{"formula": "tetragonal LiBeGa₄SbAs₄", "sg": "I4̄", "xc": "HSEsol", "E_f [eV/atom]": -0.39}
{"formula": "monoclinic Cu₅Sc₃In₂O₁₀", "sg": "C2/m", "xc": "r2SCAN meta-GGA", "volume per atom [A^3/atom]": 13.1}
{"formula": "Ag3VO4", "sg": "C2/c", "xc": "r2SCAN+rVV10", "net magnetic moment μ [μB per atom]": 0.00}
{"formula": "triclinic Ni₉Zn₂Ga₆Al", "sg": "P1", "xc": "r2SCAN meta-GGA", "E_f [eV/atom]": -0.38}
{"formula": "RbY2CuS4", "sg": "Cmcm", "xc": "r2SCAN meta-GGA", "net magnetic moment μ [μB per atom]": 0.00}
{"formula": "Ca3Cd2As4", "sg": "C2/m", "xc": "r2SCAN+rVV10", "G-modulus [GPa]": 29, "Young's modulus (Y) [GPa]": 74}
{"formula": "yellow thallium(I) iodide", "xc": "HSE06+D3", "volume per atom [A^3/atom]": 37.0, "expt.": "volume = 38.86 Å³/atom (diffraction)"}
{"formula": "hexagonal PbO₂ (lead(IV) oxide)", "sg": "P6₃mc", "xc": "r2SCAN+rVV10", "E_f [eV/atom]": -0.88, "expt.": "PbO2 (β, P42/mnm): formation enthalpy = -66.12 kcal/mol (298 K)"}
{"formula": "monoclinic AlWO₄ (311̄)", "sg": "C2/m", "xc": "r2SCAN meta-GGA", "surface energy γ [J/m^2]": 1.48}
{"formula": "trigonal BaSr₂BiI₃ (101̄1)", "sg": "P3₁21", "xc": "r2SCAN meta-GGA", "surface energy γ [J/m^2]": 0.24}
{"formula": "rhombohedral KAlSi₃CS₆", "sg": "R3m", "case": "carbon-site boron", "xc": "r2SCAN+rVV10, against HSE06's band edges", "E_A − E_V of the dopant [eV]": 0.59, "deepest defect level measured from the nearest band edge [eV]": 0.59}
{"formula": "monoclinic KNaBiS₂", "sg": "Pc", "xc": "r2SCAN+rVV10", "ρ [g cm⁻³]": 3.86, "energy relative to competing phases [meV/atom]": 92, "cohesive energy [eV/atom]": 3.09}